{"formula": "AuBaH", "sg": "P4/nmm", "xc": "r2SCAN+rVV10", "density [g/cm^3]": 7.87, "cohesive energy [eV per atom]": 3.28, "total DOS at the Fermi energy [per eV per atom]": 0.163}
{"formula": "MnNiO6Tl2", "sg": "R3", "xc": "hybrid DFT (HSE06)", "net spin moment [μB/atom]": 0.5}
{"formula": "LiPd2Al", "sg": "Fm-3m", "xc": "r2SCAN, for the best-conducting or the mean polarisation", "remark": "above a zero of ε1 at 4.10 eV that is too damped to count", "lowest plasmon resonance energy (max-conductivity or avg. polarization) [eV]": 16.99}
{"formula": "BiNi4Pb3Zr4", "sg": "P-43m", "xc": "r2SCAN, quasi-harmonic to first order", "mean linear thermal expansion coefficient at 300 K from r2SCAN [ppm/K]": 9.5, "average linear thermal expansion coefficient from 300 to 1000 K calculated with r2SCAN [ppm/K]": 9.9, "average Grüneisen parameter at 300 K (r2SCAN)": 1.70, "thermal pressure coefficient αK_T at 300 K calculated with r²SCAN [MPa/K]": 3.40}
{"formula": "Er2NiSn6", "sg": "Cmmm", "xc": "DFT (r2SCAN)", "heat of formation [eV per atom]": -0.5}
{"formula": "NaDyPb2", "sg": "P4/mmm", "xc": "DFT (r2SCAN)", "average volume per atom [A^3/atom]": 28}
{"formula": "Ba2O6SrW", "sg": "C2/m", "xc": "DFT (r2SCAN)", "heat of formation [eV per atom]": -3.0}
{"formula": "CuS", "sg": "R-3m", "xc": "DFT-PBEsol", "heat of formation [eV per atom]": -0.1, "observed": "CuS (covellite, P63/mmc): formation enthalpy = -53.1 kJ/mol, or -0.275 eV/atom (298.15 K)"}
{"formula": "Na2MgSn", "sg": "P63/mmc", "xc": "DFT (r2SCAN)", "heat of formation [eV per atom]": -0.3}
{"formula": "BaBeGeO4", "sg": "Cm", "xc": "DFT (r2SCAN)", "remark": "without LO-TO splitting", "top zone-centre optical mode [cm^-1]": 886}
{"formula": "Ge2P2S6", "sg": "P3", "xc": "r2SCAN+D4", "computed minimum direct energy gap [eV]": 1.05}
{"formula": "AcBiI", "sg": "Cmcm", "xc": "r2SCAN+rVV10", "width of the hyperbolic energy window [eV]": 1.13, "C*ab": 6, "L* value": 62, "a* (redness/greenness)": 6, "b* component in CIE L*a*b* color space": 1, "minimum plasma energy over polarizations [eV]": 0.28}
{"formula": "strontium cyanamide (SrCN2)", "sg": "I4/mcm", "xc": "r2SCAN, of the electrons alone, at long wavelengths", "optical index n": 1.894, "refractive index anisotropy (Δn)": 0.224}
{"formula": "potassium trichloride (KCl3)", "sg": "C2/m", "xc": "r2SCAN+rVV10", "average volume per atom [A^3/atom]": 31}
{"formula": "CsTiOF3", "sg": "P31m", "xc": "DFT (r2SCAN)", "heat of formation [eV per atom]": -3.4}
{"formula": "bromine chloride (BrCl)", "sg": "Cmcm", "xc": "vdW-DF2", "density [g/cm^3]": 3.02}
{"formula": "Be2Ge3HTh3", "sg": "P-62m", "xc": "DFT (r2SCAN)", "r2SCAN square-wire resistivity ρ (w = 8 nm, T = 300 K) [μΩ cm]": 87.2}
{"formula": "Br6Cl2Mg3Sn", "sg": "P-3m1", "xc": "r2SCAN+rVV10", "heat of formation [eV per atom]": -1.6}
{"formula": "As4Ca2HfTh", "sg": "P2/m", "xc": "r2SCAN+rVV10", "heat of formation [eV per atom]": -1.4}
{"formula": "orthorhombic dicalcium silicide", "xc": "a calculation of effective masses (r2SCAN on HSE06's structure, without spin-orbit coupling)", "direction-averaged hole mass [m_0]": 0.57, "electron effective mass for density of states calculations [m_0]": 0.39, "electron effective mass in the lightest direction [m_0]": 0.14, "electron effective mass in the heaviest direction [m_0]": 0.72, "splitting between the lowest and next conduction bands at the conduction band minimum [eV]": 0.80, "DOS effective mass md* for holes [m_0]": 0.92}
{"formula": "Ac2Ga4Hg3Sn", "sg": "P-4m2", "xc": "DFT (r2SCAN)", "average volume per atom [A^3/atom]": 24}
{"formula": "HK2NbO4", "sg": "Cm", "xc": "DFT (r2SCAN)", "density [g/cm^3]": 3.63, "decomposition energy ΔEd (compound minus competing phases) [meV per atom]": 5, "cohesive energy [eV per atom]": 5.00}
{"formula": "SrGa2P2", "sg": "P63/mmc", "xc": "r2SCAN+rVV10", "effective mass of electrons [m_0]": 0.34}
{"formula": "beta-chromium oxide hydroxide", "sg": "Pmn2_1", "xc": "a learned potential, Reuss's bound at 300 K, on a structure that the potential relaxed and DFT didn't", "Reuss bulk modulus at 300 K from a machine-learning interatomic potential [GPa]": 185.1, "observed": "bulk modulus = 191 GPa (300 K, synchrotron X-ray diffraction to 6.2 GPa)"}
{"formula": "rammelsbergite (NiAs2)", "sg": "Pnnm", "xc": "r2SCAN+rVV10", "average volume per atom [A^3/atom]": 16, "observed": "volume = 16.29 Å³/atom (diffraction)"}
{"formula": "Ta2O5", "sg": "Pmmn", "xc": "DFT (r2SCAN)", "density [g/cm^3]": 7.59, "decomposition energy ΔEd (compound minus competing phases) [meV per atom]": 14, "cohesive energy [eV per atom]": 7.38, "observed": "Ta2O5 (phase not stated): density = 8.2 g/cm³ (given as specific gravity), cohesive energy = 7.16 eV per atom (atomization enthalpy at 298 K, from measured heats, thermochemical cycle)"}
{"formula": "LiScCoSn", "sg": "F-43m", "xc": "DFT (r2SCAN)", "average volume per atom [A^3/atom]": 16}
{"formula": "antimony thiophosphate (SbPS4)", "sg": "P-1", "xc": "r2SCAN+D4", "net spin moment [μB/atom]": 0.0}
{"formula": "Nb4MoTe4", "sg": "I4/m", "xc": "DFT (r2SCAN)", "heat of formation [eV per atom]": -0.5}
{"formula": "magnesium metaborate (MgB2O4)", "sg": "C2/c", "xc": "an optimally tuned hybrid", "computed band gap [eV]": 10.7}
{"formula": "RuCu2AlSi", "sg": "Cmcm", "xc": "DFT (r2SCAN)", "density [g/cm^3]": 7.71, "cohesive energy [eV per atom]": 4.85, "total DOS at the Fermi energy [per eV per atom]": 0.217}
{"formula": "sodium bismuth sulfide (NaBiS2)", "sg": "Fd-3m", "xc": "r2SCAN+rVV10", "electron effective mass for density of states calculations [m_0]": 1.75, "electron effective mass in the lightest direction [m_0]": 0.36, "electron effective mass in the heaviest direction [m_0]": 0.36, "splitting between the lowest and next conduction bands at the conduction band minimum [eV]": 0.82, "DOS effective mass md* for holes [m_0]": 10.85, "effective hole mass mh* along the direction of smallest mass [m_0]": 1.84}